First-principles data

FeGa2SnO6 in P1 / r2SCAN+U / conduction-band effective mass 0.26 m0
LaCu6Ga6 in Immm / r2SCAN meta-GGA / formation enthalpy -0.28 eV/atom
BaGa2Si2 in Pnma / r2SCAN meta-GGA / average interband ε₂ between 800 and 2500 nm 11
Ta2Nb2Mn in I4/mmm / r2SCAN meta-GGA / Ta 5d orbital occupancy per atom 3.9 / DOS-weighted average of E − E_F over occupied Ta 5d states -2.17 eV / Nb 4d orbital occupancy per atom 4.3 / DOS-weighted average of E − E_F over occupied Nb 4d states -1.80 eV / Mn 3d orbital occupancy per atom 5.9 / DOS-weighted average of E − E_F over occupied Mn 3d states -1.63 eV
MnCu4Al in Cmmm / r2SCAN meta-GGA / Mn 3d orbital occupancy per atom 5.6 / DOS-weighted average of E − E_F over occupied Mn 3d states -3.02 eV / Cu 3d orbital occupancy per atom 9.7 / DOS-weighted average of E − E_F over occupied Cu 3d states -3.39 eV / Al 3p orbital occupancy per atom 2.9 / DOS-weighted average of E − E_F over occupied Al 3p states -3.88 eV
C13H13N3O4 in Pc / HSE06 hybrid DFT / theoretical band-gap energy 2.78 eV
CaPbMo2O8 in P-3m1 / r2SCAN meta-GGA / energy above the hull (EAH) 85 meV atom⁻¹ / atomization energy per atom 5.52 eV/atom / ρ 4.40 g cm⁻³ / heat of formation with spin-orbit effects included -2.249 eV/atom
Fe2AsTe3 in Pm / r2SCAN meta-GGA / ρλ product along the least favorable axis 106 ×10⁻¹⁶ Ω m² / charge-current spin polarization P_j 42 %
niobium-germanium (Nb3Ge) in P42/n / r2SCAN meta-GGA / volume 17.5 A^3/atom; vs lab value: Nb3Ge (Pm-3n): volume 17.25 Å³/atom (diffraction)
LaCoPdAs2 in P4/nmm / r2SCAN meta-GGA / average interband ε₂ between 800 and 2500 nm 24
CH7F5N4Zr in Pnma / r2SCAN+rVV10 / volume 9.8 A^3/atom; vs lab value: volume 10.30 Å³/atom (295 K, diffraction)
Hf5MoSi4 in P4/m / r2SCAN meta-GGA / formation enthalpy -0.82 eV/atom